Simulation summary

## ZrPdSi2 (Pmn2_1, no. 31), ε = +2% along [001], all other strain components zero
PBEsol results
density of states within about 0.2 eV of the Fermi level: 0.286 states/eV per atom
energy relative to the unstrained cell: 4.743 meV/atom
uniaxial stress, positive in tension: 4.754 GPa

## PdTe2 (P-3m1, no. 164), (0001) in-plane biaxial strain of -1%
r2SCAN results
density of states within about 0.2 eV of the Fermi level: 0.456 states/eV per atom
energy relative to the unstrained cell: 1.992 meV/atom
mean in-plane stress, positive in tension: -1.292 GPa

## TiMoTe4, 2D sheet, fixed WMoTe4 cell
r2SCAN+SOC results
density of states within about 0.2 eV of the Fermi level: 0.632 states/eV per atom

## GeSiCSn (P3m1, no. 156)
rev-vdW-DF2 results
density of states within about 0.2 eV of the Fermi level: 0.184 states/eV per atom

## TiNbAlC (P-3m1, no. 164), +1.2% [1-100] uniaxial strain
PBEsol results
remark: doubtful: the k-mesh, or the interpolation on it, may be too coarse
density of states within about 0.2 eV of the Fermi level: 0.307 states/eV per atom

## Re2N (P63/mmc)
RPBE results
density of states within about 0.2 eV of the Fermi level: 0.375 states/eV per atom

## LuIn3 (Pm-3m, no. 221), (001) in-plane biaxial strain of -3.6%
PBE+D3 results
density of states within about 0.2 eV of the Fermi level: 0.436 states/eV per atom
energy relative to the unstrained cell: 22.29 meV/atom
mean in-plane stress, positive in tension: -4.535 GPa

## AgCu2Al (F-43m, no. 216), under 6 GPa pressure
PBE results
density of states within about 0.2 eV of the Fermi level: 0.264 states/eV per atom
mean Fermi velocity: 12.47 10⁵ m/s

## TiMoN2 (P6_3/mmc, no. 194), under biaxial strain of +2% in the (0001) plane, other dimensions fixed
PBEsol results
density of states within about 0.2 eV of the Fermi level: 0.620 states/eV per atom
energy relative to the unstrained cell: 16.95 meV/atom
mean in-plane stress, positive in tension: 13.75 GPa

## ordered NiGe0.5Si0.5 (P4/mmm, no. 123)
LDA results
remark: doubtful: it relaxed to a cell whose proportions differ from the given one's by over 8%
density of states within about 0.2 eV of the Fermi level: 0.431 states/eV per atom
mean Fermi velocity: 5.650 10⁵ m/s

## PtNiO2 (R-3m, no. 166)
WC results
remark: not the ground state
density of states within about 0.2 eV of the Fermi level: 0.475 states/eV per atom
spin polarisation near the Fermi level: 69.07 %
largest spin moment on one atom: 0.871 μB

## CdGa9 (Amm2), at 2.5 GPa
r2SCAN results
density of states within about 0.2 eV of the Fermi level: 0.359 states/eV per atom

## Rh (Fm-3m)
PBE results
density of states within about 0.2 eV of the Fermi level: 1.371 states/eV per atom
mean Fermi velocity: 5.839 10⁵ m/s
shear modulus (Hill average): 153.5 GPa
Young's modulus (Hill average): 384.5 GPa
elastic constant C11: 412.7 GPa
elastic constant C12: 182.0 GPa
measured: shear modulus 153 GPa, Young's modulus 380 GPa (fcc, 298 K, annealed), C11 412.6 GPa (single crystal, 300 K), C12 194 GPa (fcc, 300 K)

## CrCoF2Cl2 (Cmmm)
rSCAN results
density of states within about 0.2 eV of the Fermi level: 0.636 states/eV per atom
spin polarisation near the Fermi level: 100 %
largest spin moment on one atom: 3.397 μB

## cubic perovskite SrRuO3, under 3 GPa pressure
PBE results
remark: not the ground state
density of states within about 0.2 eV of the Fermi level: 0.417 states/eV per atom
spin polarisation near the Fermi level: -7.13 %
largest spin moment on one atom: 1.067 μB
measured: SrRuO3 (perovskite, Pnma) at ambient pressure: ordered moment 1.4 μB (for Ru, neutron diffraction)

## W2Ta3 (Fmmm, no. 69), -3% [100] uniaxial strain
PBEsol results
density of states within about 0.2 eV of the Fermi level: 0.811 states/eV per atom
energy relative to the unstrained cell: 12.69 meV/atom
uniaxial stress, positive in tension: -7.821 GPa

## MnP-type PdSn, (100) in-plane biaxial strain of -2%
LAK results
density of states within about 0.2 eV of the Fermi level: 0.225 states/eV per atom

## Pd4SiGe (P-6m2)
rVV10 results
density of states within about 0.2 eV of the Fermi level: 0.486 states/eV per atom

## PbSi4C2Ge3 (R3m, no. 160), (0001) in-plane biaxial strain of -1.2%
rev-vdW-DF2 results
density of states within about 0.2 eV of the Fermi level: 0.265 states/eV per atom
energy relative to the unstrained cell: 3.103 meV/atom
mean in-plane stress, positive in tension: -2.432 GPa

## hcp Ag (P6_3/mmc, no. 194), ε = +1% along [0001], all other strain components zero
PBEsol results
density of states within about 0.2 eV of the Fermi level: 0.297 states/eV per atom

## TlIn3SbBi3 (Amm2)
PBE results
density of states within about 0.2 eV of the Fermi level: 0.318 states/eV per atom

## beta-Ti
PBEsol results
density of states within about 0.2 eV of the Fermi level: 2.145 states/eV per atom
mean Fermi velocity: 3.133 10⁵ m/s
energy relative to the hcp structure: 101.6 meV/atom

## GeSb2S4 (R-3m), -0.5% biaxial strain in the (0001) plane
r2SCAN+rVV10 results
density of states within about 0.2 eV of the Fermi level: 0.341 states/eV per atom
energy relative to the unstrained cell: 0.495 meV/atom
mean in-plane stress, positive in tension: -0.766 GPa

## KRbCo2O3 (R-3m, no. 166)
vdW-DF-C09 results
remark: not the ground state
density of states within about 0.2 eV of the Fermi level: 0.502 states/eV per atom
spin polarisation near the Fermi level: -21.76 %
largest spin moment on one atom: 1.050 μB

## TaMoS2Te2 (P-6m2), +1.6% uniaxial strain along [0001]
LDA results
density of states within about 0.2 eV of the Fermi level: 0.619 states/eV per atom
energy relative to the unstrained cell: 0.519 meV/atom
uniaxial stress, positive in tension: 0.792 GPa

## AgCuAu2Sn2 (Immm, no. 71), (010) in-plane biaxial strain of +2%
revTPSS results
density of states within about 0.2 eV of the Fermi level: 0.367 states/eV per atom

## CuInTe2 (C2/m, no. 12)
LAK results
density of states within about 0.2 eV of the Fermi level: 0.608 states/eV per atom
mean Fermi velocity: 5.557 10⁵ m/s

## V2O5 (I4/mmm, no. 139)
PBE results
density of states within about 0.2 eV of the Fermi level: 0.311 states/eV per atom

## PdAuAgPb (R-3m, no. 166), under 5 GPa pressure
WC results
density of states within about 0.2 eV of the Fermi level: 0.328 states/eV per atom

## Ba2HfRuO6 (Fm-3m), +0.75% uniaxial strain along [001]
r2SCAN results
density of states within about 0.2 eV of the Fermi level: 0.289 states/eV per atom
spin polarisation near the Fermi level: -100 %
largest spin moment on one atom: 1.431 μB
energy relative to the unstrained cell: 0.639 meV/atom
uniaxial stress, positive in tension: 2.146 GPa

## MnCoPtNi (Pmmm)
LDA results
density of states within about 0.2 eV of the Fermi level: 1.158 states/eV per atom
mean Fermi velocity: 2.646 10⁵ m/s
spin polarisation near the Fermi level: 37.69 %
largest spin moment on one atom: 2.570 μB

## Mg2MoN2F (P-6m2, no. 187)
PBE results
density of states within about 0.2 eV of the Fermi level: 0.394 states/eV per atom